Zr2TiNiSi4 in Pm, -1% uniaxial strain along [010] | PW91 | theoretical E_g: 0.00 eV
Na6ZnTl2 in C2/m | PBEsol | ρ: 3.926 g/cm3 | mean NN distance: 3.005 Å | unit-cell parameter a: 9.400 Å | unit-cell parameter b: 5.446 Å | unit-cell parameter c: 10.63 Å | interaxial angle β in the conventional cell: 108.0 °
InB₂Sb₂As in Imm2, no. 44 | RPBE | directional harmonic mean hole mass ⟨1/m_h*⟩⁻¹: 0.124 m_0
LaIr3Ge2 in P6/mmm, +1.5% uniaxial strain along [1-100] | AM05 | cell volume per atom: 17.5 Å^3/atom
alpha-quartz SiO2 in P3221, -4.5% biaxial strain in the (0001) plane, other dimensions held | PBEsol | frequency of the lowest Γ-point optical mode (negative values denote imaginary frequencies): 140.5 cm-1 | direction-averaged optical dielectric constant: 2.617; vs measured: unstrained SiO2 (α-quartz, P3121): electronic permittivity 2.4
Cu3Au in Pm-3m, on the lattice of Ag3Au | LDA (remark: doubtful) | avg. Fermi velocity v_F: 8.606 10⁵ m/s
rock-salt caesium bromide | MACE-MPA-0+D3(BJ) (machine-learned potential) | cell volume per atom: 47.0 Å^3/atom
TiGe in P6₃mc, no. 186, on the lattice of SnGe | PBE | mean NN distance: 2.672 Å | average of the 4 shortest interatomic distances from the Ti site: 2.690 Å
AlGaS₃ in C2/m, no. 12 | r2SCAN | theoretical E_g: 1.24 eV
InSc3O6 in Cm | PBE | ρ: 4.205 g/cm3 | mean NN distance: 2.026 Å | unit-cell parameter a: 13.28 Å | unit-cell parameter b: 3.329 Å | unit-cell parameter c: 6.377 Å | interaxial angle β in the conventional cell: 104.5 °
Al₂PAs in P-4m2, no. 115, +1% uniaxial strain along [110] | GFN1-xTB (tight binding) | cell volume per atom: 21.6 Å^3/atom
YAuO₂ in P6₃/mmc, no. 194, +3% biaxial strain in the (0001) plane, other dimensions held | PBE | mean NN distance: 2.125 Å | shortest O–X distance (X in the first shell): 2.052 Å | longest O bond length in the first coordination shell: 2.343 Å
TaWMoP₃ in P-6, no. 174 | r2SCAN (remark: doubtful: it includes the strain energy of another functional's geometry) | heat of formation: -0.72 eV/atom
VSnS₃Se in P3m1, no. 156 | PBE+D3(BJ) | mean density of states in a window of roughly ±0.2 eV centred on E_F: 0.407 states/eV per atom | spin polarisation of the electronic states near the Fermi level: 73.57 % | maximum site-projected spin moment: 1.183 μ_B
CuCd₂ZnO₄ in Amm2, no. 38 | r2SCAN+D4 | total magnetic moment per atom: 0.13 μB per atom
Hf₃Zr₃N₄ in C2/m, no. 12, +1.5% uniaxial strain along [001] | PET-OMAD-S (machine-learned potential) | cell volume per atom: 14.0 Å^3/atom
CaSrTi₂O₆ in Pmm2, no. 25, -1% biaxial strain in the (001) plane | r2SCAN | m_e*: 0.65 m_0
AgCu₃Ni₂Sn₂ in Amm2, no. 38, at 4 GPa | LDA | mean density of states in a window of roughly ±0.2 eV centred on E_F: 0.414 states/eV per atom
CoAgAl2 in P4/mmm | PBEsol | frequency of the lowest Γ-point optical mode (negative values denote imaginary frequencies): 89.82 cm-1
lead hafnium oxide in P4mm, no. 99, at 4 GPa | PBEsol | cell volume per atom: 13.7 Å^3/atom; vs measured: PbHfO3 (Pbam) at ambient pressure: volume 13.97 Å³/atom (diffraction)
Si₂GeO₆ in C222, no. 21, +3% biaxial strain in the (001) plane | rigid-ion Morse (force field) | cell volume per atom: 15.2 Å^3/atom
8H-SiC in P63mc, started as P63mc | EDIP (force field) | Hill shear modulus: 152.2 GPa | Hill-averaged Young's modulus: 372.8 GPa | C11: 436.6 GPa | C12: 129.0 GPa | C13: 112.3 GPa | C33: 453.1 GPa; vs measured: SiC (α, P63mc): shear modulus 165 GPa, Young's modulus 410 GPa (ceramic)
Hg₂SSe in P3m1, no. 156 | PBE | ρ: 7.351 g/cm3 | mean NN distance: 2.635 Å | unit-cell parameter a: 4.337 Å | unit-cell parameter c: 28.41 Å | average of the 4 shortest interatomic distances from the Hg site: 2.660 Å
AlB₇N₈ in Fmm2, no. 42, at 0.5 GPa | PBE+D3(BJ) | m_e*: 0.90 m_0